First-principles data

Na2PdS2 (space group Cmc21) by rev-vdW-DF2 → volume 19.9 Å³/atom
Mn7O12 (space group P-1) by r2SCAN+U → volume 10.9 Å³/atom
HMo2N (space group P6_3/mmc, hexagonal), without spin polarization by r2SCAN → volume 9.3 Å³/atom
Ga2LaRh2Tc (space group Cmmm, orthorhombic) by r2SCAN → volume 17.8 Å³/atom
Fe2H5Y (space group P4/nmm, tetragonal) by r2SCAN → volume 8.5 Å³/atom
B2Ca2FeRu (space group P-4m2, tetragonal) by r2SCAN+rVV10 → volume 18.8 Å³/atom
ordered Cs0.5Na0.5I (space group Pna2_1, orthorhombic) by PBE → volume 51.4 Å³/atom
AsH6LiO6 (space group P3, trigonal) by PBEsol → volume 7.1 Å³/atom
BaH6MnRu (space group Cc, monoclinic) by r2SCAN → volume 11.4 Å³/atom
Sb (elemental antimony) (space group P6_3/mmc, hexagonal) by PBE → volume 27.5 Å³/atom [experiment: volume = 25.11 Å³/atom (diffraction)]
AsRuTe (space group P2_1/c, monoclinic) by r2SCAN → volume 19.9 Å³/atom
AsBiO6Sr2 (space group Cmc2_1, orthorhombic) by r2SCAN → volume 16.6 Å³/atom
LuMn2SiC (space group Cmcm) by r2SCAN → volume 13.5 Å³/atom
CaFLiO2Zn (space group P3m1, trigonal) by HSE06 → volume 12.7 Å³/atom
Na5Bi4Se9 (space group C2/m) by r2SCAN+rVV10 → volume 26.0 Å³/atom
As2O7Sn (space group P2_1/c, monoclinic) by r2SCANh → volume 17.0 Å³/atom
ordered Ge0.5Si0.5S2 (space group I222, orthorhombic) by r2SCAN+rVV10 → volume 25.1 Å³/atom
K2NiF4-type CoO4Sr2 by r2SCAN → volume 12.6 Å³/atom
AgN2Re (space group P6_3/mmc, hexagonal) by r2SCAN → volume 11.7 Å³/atom
BiCuRa2Se4 (space group Cmc2_1, orthorhombic) by r2SCAN+rVV10 → volume 30.5 Å³/atom
Co2MnPt2 (space group C2/m, monoclinic) by r2SCAN → volume 13.7 Å³/atom
Ca4N3Sr2 (space group C2/m, monoclinic) by r2SCAN+rVV10 → volume 25.8 Å³/atom
Nd2TeS2 (space group P-3m1) by r2SCAN → volume 29.1 Å³/atom [experiment: volume = 28.33 Å³/atom (diffraction)]
Ba4LiO12Sb3 (space group Im-3m, cubic) by r2SCAN → volume 14.0 Å³/atom
MgSiF6 (space group I4/m) by r2SCAN → volume 11.9 Å³/atom
CrF6Mn2 (space group P2_1/c, monoclinic) by r2SCAN+rVV10 → volume 12.7 Å³/atom
CoO4Ta (space group I4_1md, tetragonal) by r2SCAN+U → volume 10.9 Å³/atom
H6SrV2 (space group Fd-3m, cubic) by r2SCAN → volume 9.8 Å³/atom
Sr6Sn2NH (space group Fm-3m) by PBE → volume 29.2 Å³/atom
WF3 (space group Fd-3m) by r2SCAN+U+rVV10 → volume 21.2 Å³/atom
Au2BaS4Sn (space group C222_1, orthorhombic) by PBE → volume 26.9 Å³/atom
Br3GaRb (space group Fm-3m, cubic) by rev-vdW-DF2 → volume 32.2 Å³/atom